According to OFR2, tetragonal BaHf₂As₂ in I4/mmm has a volume of 25.1 Å³ per atom.

At the HSE level, MgPt2Ni in Cmmm shows a volume of 14.4 Å³ per atom.

According to r²SCAN, tetragonal MgB₂GeN₄ in I4̄2m (at 8 GPa) has a volume of 8.2 Å³ per atom.

At the r²SCAN level, CaCoPtO6 in P312 shows a volume of 12.0 Å³ per atom.

According to SevenNet-l3i5 (machine-learned potential), cubic LaAlO3 in Pm-3m has a volume of 11.1 Å³ per atom. As measured, it has a volume of 11.11 Å³/atom (diffraction).

According to rev-vdW-DF2, Cs2SnSb2 in Ibam has a volume of 46.8 Å³ per atom.

At the r2SCAN+D3(BJ)-ATM level, Sr2Al2O5 in C2/m shows a volume of 12.6 Å³ per atom.

According to GGA-PBEsol, rhombohedral Ta₂NbWO₆ in R3 has a volume of 11.1 Å³ per atom.

At the optB86b-vdW level, Ge2S3 in C2/m shows a volume of 19.5 Å³ per atom.

At the PET-OMAD-S+D3(BJ) (machine-learned potential) level, rhombohedral ZnSb₂Se in R3m shows a volume of 26.3 Å³ per atom.

According to HSE, rhombohedral BaBiO₃ in R3̄ has a volume of 16.4 Å³ per atom. In the lab, it shows a volume of 16.52 Å³/atom (diffraction).

According to r2SCAN+D3(BJ)-ATM, triclinic MgTlAlSeTe₃ in P1 has a volume of 32.2 Å³ per atom.

At the PET-MAD-S 1.6 (machine-learned potential) level, monoclinic In₂HfBr₆ in C2/m shows a volume of 32.8 Å³ per atom.

According to SCAN+rVV10, orthorhombic LiAl₃ in Cmmm has a volume of 16.1 Å³ per atom.

At the DFT-LDA level, tetragonal Y₂BiO₂ in I4/mmm (+2.4% biaxial strain in the (100) plane) shows a volume of 19.5 Å³ per atom.

At the PET-MAD-S 1.6 (machine-learned potential) level, orthorhombic In₄NPAs₂ in Amm2 shows a volume of 24.1 Å³ per atom.

At the r²SCAN level, Al2Se5 in I4/m (-1% uniaxial strain along [100]) shows a volume of 25.0 Å³ per atom.

According to TPSSh, K3NbSe4 in I-43m has a volume of 33.5 Å³ per atom.

At the r²SCAN level, monoclinic Ti₂AlN in C2/m shows a volume of 13.2 Å³ per atom.

According to r²SCAN, GaAsS4 in I-4 has a volume of 24.2 Å³ per atom.

According to GGA-PBEsol, tetragonal InVO₄ in I4₁/amd has a volume of 12.2 Å³ per atom. As measured, InVO4 (Cmcm) has a volume of 13.53 Å³/atom (diffraction).

At the revTPSS level, hexagonal ZrRhPt in P6₃/mmc shows a volume of 16.3 Å³ per atom.

According to rev-vdW-DF2, cubic ScCu₄Ga in F4̄3m has a volume of 13.8 Å³ per atom.

According to r²SCAN, monoclinic In₂AlSb₃ in Cm has a volume of 26.2 Å³ per atom.